Computed values

bismuth oxide (Bi₂O₃) (R3̄c), using the Tl₂O₃ cell parameters | SevenNet-0 (machine-learned potential) | softest optical mode frequency at q = 0 (negative if unstable): -47.36 1/cm
AlN (P63/mmc) | rev-vdW-DF2 (remark: without LO-TO splitting) | ω_max(Γ): 864 1/cm; vs observed: AlN (F-43m): highest zone-centre phonon 646 cm⁻¹ (film, infrared spectroscopic ellipsometry)
Hf₃ZrO₈ (Amm2), +0.5% uniaxial strain parallel to [001] | DFT (PBE) | average volume per atom: 11.3 A^3/atom
Nb₃CB₂ (Amm2) | DFT (PBEsol) | enthalpy of formation: -0.37 eV per atom
Ti₂Rh₅Co₂Al₅ (P4mm) | SevenNet-l3i5 (machine-learned potential) | elastic stiffness coefficient c44: 89.01 GPa
D019 Fe₃Sn | DFT (PBE) | net magnetic moment μ: 1.72 μ_B/atom; vs observed: net moment 1.7 μB/atom (at 2 K, by SQUID magnetometry, on a single crystal)
niobium phosphide (NbP) (P6₃/mmc) | TPSS | average volume per atom: 16.0 A^3/atom
AlBN₂ (P6̄m2), external pressure of 2 GPa | rVV10 | lattice parameter along the a axis: 2.871 angstrom | cell parameter along the c axis: 6.650 angstrom | calculated density: 2.302 g/cc | average nearest-neighbour interatomic distance: 1.657 angstrom | shortest Al nearest-neighbour distance: 1.657 angstrom | longest Al bond length in the first coordination shell: 1.657 angstrom
HfTi₃O₈ (P2/m) | GFN1-xTB (tight binding) | calculated band gap: 1.49 eV
InAlGe (P6₃/mmc) | PET-OMat-S (machine-learned potential) (remark: doubtful: it relaxed to a cell whose proportions differ from the given one's by over 8%) | average volume per atom: 23.7 A^3/atom
Al₄SbAs₃ (P4̄3m), +2.25% (001) biaxial strain | GFN1-xTB (tight binding) | strain energy E_s: 4.605 meV/atom | mean in-plane stress σ_∥ (positive = tensile): 1.381 GPa
RuRh (C2), external pressure of 8 GPa | PET-OMAD-S (machine-learned potential) | average volume per atom: 13.0 A^3/atom